At the r²SCAN level, breithauptite (nickel antimonide) (-2% uniaxial strain parallel to [0001]) (remark: without LO-TO splitting) shows a top optical phonon of 279 cm⁻¹.
According to SevenNet-0 (machine-learned potential), NaScF4 [R-3m] (remark: without LO-TO splitting) has a top optical phonon of 455 cm⁻¹.
At the PET-MAD-S 1.6 (machine-learned potential) level, Ca3CTe [Pm-3m] (-2.25% uniaxial strain along [001]) (remark: without LO-TO splitting) shows a top optical phonon of 419 cm⁻¹.
According to GGA-PBEsol, cubic Cu3NbS4 (copper niobium sulfide) [No. 215] (constrained to the Cu3VS4 lattice) (remark: without LO-TO splitting) has a top optical phonon of 436 cm⁻¹. Measurements on unstrained Cu3NbS4 (P-43m) find a highest zone-centre phonon of 440 cm⁻¹ (infrared reflectivity).
According to GGA-PBE, orthorhombic Ru2Rh3CoAl6 intermetallic [No. 47] (remark: without LO-TO splitting) has a top optical phonon of 381 cm⁻¹.
According to r²SCAN, trigonal ordered Mg0.25Zn0.75O [No. 156] (remark: without LO-TO splitting) has a top optical phonon of 605 cm⁻¹.
At the r²SCAN level, cubic MgIr2Al intermetallic [No. 225] (remark: without LO-TO splitting) shows a top optical phonon of 370 cm⁻¹.
According to PBE+D3(BJ), cubic SrHg intermetallic [No. 221] (remark: without LO-TO splitting) has a top optical phonon of 92 cm⁻¹.
According to GGA-PBE, half-Heusler hafnium nickel tin [No. 216] (-4.5% uniaxial strain parallel to [111]) (remark: without LO-TO splitting) has a top optical phonon of 251 cm⁻¹.
At the SevenNet-l3i5 (machine-learned potential) level, orthorhombic BaSi (barium monosilicide) [No. 63] (under an applied pressure of 0.5 GPa) (remark: without LO-TO splitting) shows a top optical phonon of 261 cm⁻¹.
According to GGA-PBE, tetragonal ordered Ge0.25Si0.75 [No. 115] (remark: without LO-TO splitting) has a top optical phonon of 477 cm⁻¹. Experiment gives Ge0.25Si0.75 (diamond-type random alloy, Fd-3m) a highest zone-centre phonon of 502 cm⁻¹ (film, 300 K, Raman scattering).
At the MACE-MPA-0 (machine-learned potential) level, AgCuAl2S4 [I-4] (remark: without LO-TO splitting) shows a top optical phonon of 416 cm⁻¹.